* CsRbLi4As2 (No. 25): SG4 Hill-averaged shear modulus GH 12.04 GPa, Hill-averaged Young's modulus 29.99 GPa, ν_VRH 0.245, vL (polycrystal) 3.320 km/s, shear sound speed (polycrystalline) 1.929 km/s
* CoNi4Si10 (No. 12): r²SCAN+rVV10 density of states within about 0.4 eV of the Fermi energy 0.200 states/eV per atom
* β-cristobalite silica (No. 122), +2.4% biaxial strain in the (100) plane, other dimensions held: optB88-vdW calculated lowest direct band-gap energy E_dir 5.366 eV; vs expt.: unstrained SiO2 (P42/mnm): optical gap = 8.75 eV (single crystal, 290 K, optical absorption threshold)
* Ta4RhNi (I422), on the lattice of Ta4RhSn: r2SCAN meta-GGA elastic stiffness constant C33 261.5 GPa, elastic stiffness constant C44 60.10 GPa, ν_VRH 0.333, vL (polycrystal) 3.960 km/s, shear sound speed (polycrystalline) 1.984 km/s, Debye temperature from elastic wave velocities 251.9 K
* YTeF (No. 194), +3.6% uniaxial strain along [11-20]: SevenNet-0 (machine-learned potential) cell volume per atom 25.2 Å³/atom
* C6H8N2 (No. 14): rVV10 cell volume per atom 8.6 Å³/atom; vs expt.: volume = 9.54 Å³/atom (183 K, diffraction)
* InSbTe3 (Cmm2): rev-vdW-DF2 density of states within about 0.4 eV of the Fermi energy 0.390 states/eV per atom, E − E(Cmc21 ordering) 20.64 meV/atom
* D022 NbPd3, -1.5% biaxial strain in the (110) plane: DFT (PBEsol) density of states within about 0.2 eV of the Fermi energy 0.462 states/eV per atom, mean Fermi velocity ⟨vF⟩ 4.585 10⁵ m/s, strain energy per atom 9.327 meV/atom, avg. in-plane stress (+ = tension) -6.496 GPa
* Fe2Pd12ZnHg (I4/mmm), spins ferromagnetic: SOGGA11 density of states within about 0.4 eV of the Fermi energy 0.899 states/eV per atom, spin polarisation in the vicinity of the Fermi level -16.34 %, largest local spin magnetic moment μ_spin 3.168 μ_B
* thallium lead iodide (TlPbI3) (No. 63): LAK cell volume per atom 44.7 Å³/atom; vs expt.: volume = 40.81 Å³/atom (diffraction)
* Ta3Cr5 (No. 123), on the lattice of V3Cr5: BEEF-vdW density of states within about 0.2 eV of the Fermi energy 0.561 states/eV per atom
* InBiS2 (No. 166): MACE-MPA-0 (machine-learned potential) elastic stiffness constant C44 10.34 GPa, ν_VRH 0.364
* Sr3Sc2ZrO9 (P-3m1): DFT-LDA calculated electronic band gap 0.00 eV
* In2O2Te (No. 139): HSE12 calculated electronic band gap 0.00 eV
* MgCo2 (Fd-3m): LAK (remark: doubtful: it includes the strain energy of another functional's geometry) formation energy per atom 0.01 eV per atom
* SrNi2P2 (No. 139), +1.2% biaxial strain in the (110) plane: PBEsol+DMFT largest persistent d-electron local moment in the paramagnet 0.054 μ_B, maximum instantaneous local moment of a d shell 1.004 μ_B, quasiparticle mass enhancement 1.196
* CsGeN (P4/nmm): r2SCAN meta-GGA cell volume per atom 33.6 Å³/atom
* ZnHg2S2Se (No. 36), on the lattice of CdHg2S2Se: TPSSh calculated electronic band gap 0.70 eV
* La3Sb2Te (No. 164): DFT-LDA cell volume per atom 32.8 Å³/atom
* Co5Cu3 (No. 166), +1.5% biaxial strain in the (0001) plane: r2SCAN meta-GGA magnetic moment 1.14 μB per atom
* Rh2BiAsS2 (No. 4): r2SCAN meta-GGA calculated electronic band gap 0.64 eV
* SrCa2WN4 (Pmn21): r2SCAN meta-GGA formation energy per atom -1.26 eV per atom
* SrHfGe2O6 (F-43m): HSE06 hybrid DFT (remark: doubtful) electron effective mass 0.38 m_e
* Na3Mn2BiO6 (No. 5): r2SCAN meta-GGA cell volume per atom 12.2 Å³/atom
* Hf2WSi2Ge (No. 65): r2SCAN meta-GGA formation energy per atom -0.23 eV per atom
* In2Ga2Al2AsN5 (No. 5): PET-MAD-S 1.6 (machine-learned potential) formation energy per atom -0.54 eV per atom
* Ba2CaSe3 (No. 164): SevenNet-0+D3(BJ) (machine-learned potential) (remark: without LO-TO splitting) top zone-centre optical mode 188 1/cm
* carbon ditelluride (CTe2) (No. 60): HSE06+D3 cell volume per atom 38.7 Å³/atom
* Mn2GeIn (No. 123): PBEsol+SOC magnetic moment 0.93 μB per atom
* MgCoIrSn (No. 216), on the lattice of MgRuIrSn: optB86b-vdW+SOC magnetic moment 0.10 μB per atom
* TiAgGe2 (No. 129): DFT (PBEsol) bulk modulus B0 121 GPa
* Pd2Ge3 (No. 194): r2SCAN meta-GGA calculated electronic band gap 0.00 eV